At the HSE06 level, TiMoSe4 in P2/m (remark: doubtful: it includes the strain energy of another functional's geometry) shows an E_form of -0.8 eV atom⁻¹.

According to LDA+U, C4Cl3CoO4Pb in No. 146 has a calculated minimum direct band gap of 2.126 eV.

According to DD-r²SCANH, CH7Ga3O in No. 2 (P = 1.5 GPa) has a calculated band-gap energy of 4.3 eV.

According to BEEF-vdW, MoPd4Ag in No. 47 has a calculated band-gap energy of 0.0 eV.

According to HSE06, YbNiIn2 in Cmcm (remark: doubtful: it includes the strain energy of another functional's geometry) has an E_form of -0.4 eV atom⁻¹.

According to r2SCAN, zinc-blende Si0.5Sn0.5 (+1.5% equibiaxial strain in (111)) has a cell volume per atom of 28 A^3/atom.

At the r2SCAN level, NbW2Mo4 in No. 12 (+1.6% uniaxial deformation along [001], cell otherwise fixed) (remark: doubtful) shows an elastic strain energy of 4.866 meV atom⁻¹.

At the PBEsol+DMFT level, Sr2RuMnO6 in No. 87 (remark: not the ground state) shows a maximum PM-phase persistent d-shell moment of 2.894 μB and a largest instantaneous d-shell moment m_inst of 3.099 μB.

At the HSE06 level, SrB2O3F2 in No. 157 shows a cell volume per atom of 10 A^3/atom.

At the LDA level, LaFe2Ga in No. 194 shows a magnetization M of 0.7 Bohr magnetons per atom.

According to PET-OMat-S (machine-learned potential), CoPd2Ni6 in C2/m has a compression modulus of 184 GPa.

According to r2SCAN, MoRu2Al6 in No. 69 (+1% equibiaxial strain in (001)) has a lattice constant a of 4.529 Å, a b-axis lattice constant of 8.540 Å, a unit-cell parameter c of 13.38 Å, a density of 5.903 g/cm³, an average distance from each atom to its closest neighbor of 2.577 Å and a shortest bond length from Mo to its first coordination sphere of 2.631 Å.

At the PBEsol level, In2AlBN4 in No. 38 shows a cell volume per atom of 11 A^3/atom.

At the PBEsol level, Zr6TiV3Ag2 in No. 63 (remark: not the ground state) shows a cell volume per atom of 18 A^3/atom.

At the r²SCAN+D3(BJ) level, ordered In0.75Ga0.25Te0.25Se0.75 in No. 160 ([11-20] axis strained uniaxially by -2.4%) shows an elastic strain energy of 3.541 meV atom⁻¹ and an axial stress under uniaxial loading (tensile positive) of -1.588 GPa.

According to SCAN+rVV10, MnFePtNi5 in No. 38 ([100] axis strained uniaxially by +3%) has a magnetization M of 1.4 Bohr magnetons per atom.

According to r2SCAN, KCoO2 in No. 166 (remark: without LO-TO splitting) has a highest Γ-point phonon frequency of 587 cm-1.

At the sX-LDA level, AgCo4MnSe8 in F-43m shows a calculated band-gap energy of 0.0 eV.

At the r2SCAN level, Mg2SnO4 in No. 12 ([100] axis strained uniaxially by +1.5%) shows a cell volume per atom of 12 A^3/atom.

According to r2SCAN, Au4Ga in No. 121 has an E_form of 0.0 eV atom⁻¹.

At the LDA level, ordered Ga0.625Al0.375Te0.125Se0.875 in No. 156 (-2.25% equibiaxial strain in (0001), other strain components zero) (remark: doubtful: the gap is so narrow that the bands may be inverted) shows a conduction-band effective mass of 0.52 mₑ.

According to SCAN, PdSe in No. 194 has an average DOS within approximately ±0.2 eV of the Fermi level of 0.483 states/eV per atom and a Fermi-surface average of vF of 4.636 10⁵ m/s.

According to LDA, Ba5As3 in No. 193 has an average DOS within approximately ±0.4 eV of the Fermi level of 0.396 states/eV per atom.

According to PBEsol, Ti5WRu4 in No. 123 has a lattice constant a of 3.052 Å, a unit-cell parameter c of 15.46 Å, a density of 9.537 g/cm³ and an average distance from each atom to its closest neighbor of 2.645 Å.

According to LDA, CsRb2MnO4 in No. 121 (P = 1.5 GPa) has a magnetization M of 0.2 Bohr magnetons per atom.

According to PBEsol, IrCo4 in No. 87 has an average DOS within approximately ±0.2 eV of the Fermi level of 1.646 states/eV per atom, a spin polarization near the Fermi level of -4.34 %, a max. atomic spin moment ms of 1.221 μB, a magnetocrystalline anisotropy energy (MAE, easy axis positive) of 1.141 meV atom⁻¹, a MCA energy density (+ easy axis, − easy plane) of 16.58 MJ/m³ and an element-resolved orbital moment for the most magnetic element of 0.089 μB.

At the HSE06 level, AgInGa5 in P4/mmm (+2.4% biaxial strain in the (110) plane) (remark: doubtful) shows an elastic strain energy of 2.777 meV atom⁻¹.

At the r2SCAN level, AgCu2AsSe4 in No. 121 (in the unit cell of AgCu2SbSe4) shows a compression modulus of 47 GPa.

According to HSE06, MgCu2SiS4 in Pmn21 (+1.5% biaxial strain in the (100) plane) has a calculated band-gap energy of 3.0 eV. Experiment gives unstrained MgCu2SiS4 (Pmn21) an optical gap of 3.2 eV (at an unstated temperature, by diffuse reflectance).

At the BLYP level, BaAgPO4 in No. 82 shows a conduction-band effective mass of 0.58 mₑ.

At the PBEsol level, Ba2Cr4As4N in No. 47 (FM state) shows a cell volume per atom of 19 A^3/atom.

At the r2SCAN level, ordered In0.8Al0.2P0.4Sb0.6 in No. 5 shows a lattice constant a of 13.73 Å, a b-axis lattice constant of 6.215 Å, a unit-cell parameter c of 9.773 Å, a density of 5.101 g/cm³, an average distance from each atom to its closest neighbor of 2.569 Å and a lattice parameter β (conventional cell) of 134.5 deg.